Experimentally, AgInS2 (tetragonal chalcopyrite-type) has a band gap of 1.87 eV. When AgInS2 (space group R3m) is calculated with HSE06, the calculated band gap is 0.00 eV.
In experiments on MgSnN2 (alloy, Fm-3m), the band gap is 2.3 eV. When magnesium tin nitride (space group Cm) is calculated with DSH, the calculated band gap is 1.97 eV.